Calculated properties

Calculations on Cs<sub>2</sub>PdBr<sub>4</sub> (space group I4/mmm, No. 139) with DFT (r2SCAN) yield a calculated bandgap of 1.74 eV.
With hybrid DFT (HSE06), we obtain for Zr<sub>4</sub>PdAu (space group I422, No. 97) (constrained to the Zr<sub>4</sub>PdCu lattice) a calculated bandgap of 0.00 eV.
Calculations on 1T-TaS<sub>2</sub> (space group P-3m1, No. 164) with HSE06+D3(BJ) yield a calculated bandgap of 0.00 eV.
Calculations on Ag2Zn3 (space group R-3m) with rMS-RPBEl yield a calculated bandgap of 0.00 eV.
Calculations on Ga<sub>3</sub>SbN<sub>2</sub> (space group Cmc2<sub>1</sub>, No. 36) with r²SCAN+rVV10 yield a calculated bandgap of 0.97 eV.
Calculations on Sc<sub>6</sub>In<sub>4</sub>GaSn (space group I4/mmm, No. 139) with DFT (PBEsol) yield a calculated bandgap of 0.00 eV.
With hybrid DFT (HSE06), we obtain for Zn<sub>3</sub>Hg<sub>2</sub>Te<sub>5</sub> (space group R3m, No. 160) a calculated bandgap of 0.95 eV.
With DFT (PBEsol), we obtain for MgZn<sub>2</sub>SeTe<sub>2</sub> (space group Imm2, No. 44) (constrained to the CdZn<sub>2</sub>SeTe<sub>2</sub> lattice) a calculated bandgap of 1.47 eV.
Calculations on Pd<sub>3</sub>Pt<sub>3</sub>Ag<sub>2</sub> (space group C2/m, No. 12) with hybrid DFT (HSE06) yield a calculated bandgap of 0.00 eV.
With evGW@r²SCAN, we obtain for FeNbO4 (space group Pnc2) (remark: not the ground state) a calculated bandgap of 4.35 eV. Experiment gives FeNbO4 (alloy, Pbcn) a band gap of 2.08 eV (photoelectrochemical spectral response).
Calculations on Rb<sub>2</sub>LiIrBr<sub>6</sub> (space group P-3m1, No. 164) ((11-20) in-plane biaxial strain of +1.2%) with RS-DDH yield a calculated bandgap of 4.29 eV.
Calculations on FrLuTe2 (space group P63/mmc) with hybrid DFT (HSE06) yield a calculated bandgap of 2.07 eV.
Calculations on Mg<sub>2</sub>NiO<sub>3</sub> (space group Immm, No. 71) with hybrid DFT (HSE06) yield a calculated bandgap of 5.28 eV.
Calculations on HfNbCu (space group P4/nmm) (on the lattice of HfMoCu) with MS-PBEl yield a calculated bandgap of 0.00 eV.
With hybrid DFT (HSE06), we obtain for MgLaCu<sub>2</sub>Ge<sub>2</sub> (space group P-3m1, No. 164) (constrained to the MgLaPd<sub>2</sub>Ge<sub>2</sub> lattice) a calculated bandgap of 0.00 eV.
Calculations on PbHfO3 (space group R3m) with BLYP yield a calculated bandgap of 2.92 eV. Experiment gives PbHfO3 (perovskite, Pbam) a band gap of 3.4 eV (optical measurement).
Calculations on Ba<sub>3</sub>SrTa<sub>2</sub>O<sub>9</sub> (space group P-3m1, No. 164) ((10-10) in-plane biaxial strain of +2.4%) with DFT (PBEsol) yield a calculated bandgap of 3.41 eV.
Calculations on Al<sub>4</sub>P<sub>2</sub>AsSb (space group I-4, No. 82) with M08-HX yield a calculated bandgap of 3.73 eV.
With PBEsol+D3(BJ), we obtain for Ba2AuAs (space group Fm-3m) (on the lattice of Ba2AuSb) a calculated bandgap of 0.45 eV.
Calculations on CdHg<sub>6</sub>Se<sub>7</sub> (space group R3m, No. 160) with PBEsol0 yield a calculated bandgap of 0.34 eV.
With DFT (LDA), we obtain for CaAlNi<sub>4</sub> (space group F-43m, No. 216) (constrained to the CaMgNi<sub>4</sub> lattice) a calculated bandgap of 0.00 eV.
With DFT (r2SCAN), we obtain for CuInAl<sub>3</sub>GaO<sub>8</sub> (space group R3m, No. 160) ((0001) in-plane biaxial strain of -1.5%) a calculated bandgap of 0.36 eV.
With evGW0@PBEsol, we obtain for ZrTiO<sub>4</sub> (space group C2, No. 5) ((001) in-plane biaxial strain of +3%) a calculated bandgap of 5.21 eV. In the lab, unstrained ZrTiO4 (alloy, Pbcn) shows a band gap of 3.65 eV (diffuse reflectance at room temperature).
Calculations on Sn<sub>3</sub>STe<sub>3</sub>Se<sub>2</sub> (space group P1, No. 1) with HISS yield a calculated bandgap of 0.00 eV.
Calculations on AgMg3Zn2 (space group Amm2) with OFR2 yield a calculated bandgap of 0.00 eV.
Calculations on CdAs<sub>2</sub> (space group I4<sub>1</sub>22, No. 98) with M11 yield a calculated bandgap of 5.22 eV. Measurements on CdAs2 (I4122) find a band gap of 1.0 eV (298 K).
With hybrid DFT (HSE06), we obtain for Sc<sub>2</sub>SiTe (space group R3m, No. 160) (constrained to the Sc<sub>2</sub>GeTe lattice) a calculated bandgap of 0.00 eV.
With hybrid DFT (HSE06), we obtain for ZnYSn<sub>2</sub> (space group P4/mmm, No. 123) a calculated bandgap of 0.00 eV.
With GW (G0W0@HSE06), we obtain for CsRbTe (space group F-43m) a calculated bandgap of 3.38 eV.
With DFT (PBEsol), we obtain for SrZn<sub>2</sub>In (space group F-43m, No. 216) a calculated bandgap of 0.00 eV.
Calculations on alpha-Li<sub>2</sub>O (biaxially strained by -4.5% in the (110) plane, cell otherwise fixed) with DD-r²SCANH yield a calculated bandgap of 8.71 eV. Measurements on unstrained Li2O (Fm-3m) find a band gap of 8.0 eV.
With DD-RSH-CAM, we obtain for GaAl<sub>3</sub>N<sub>4</sub> (space group C2/m, No. 12) a calculated bandgap of 5.36 eV. In the lab, Al0.75Ga0.25N (alloy, wurtzite, P63mc) shows a band gap of 5.25 eV (film, 300 K, deep-UV photoluminescence).